First-principles data

* Al5Ni2Rh2Ir (#123): PET-OMat-S (machine-learned potential) average volume per atom 13.0 A^3/atom
* IrNiCuGa3 (P4mm): r2SCAN average volume per atom 13.0 A^3/atom
* ZrTl4Se4 (#12): r²SCAN+rVV10 average volume per atom 28.6 A^3/atom [lab value: ZrTl4Se4 (P-1): volume 28.50 Å³/atom (296 K, diffraction)]
* Ba2CdP2 (Ibam): PET-OMat-S (machine-learned potential) average volume per atom 31.4 A^3/atom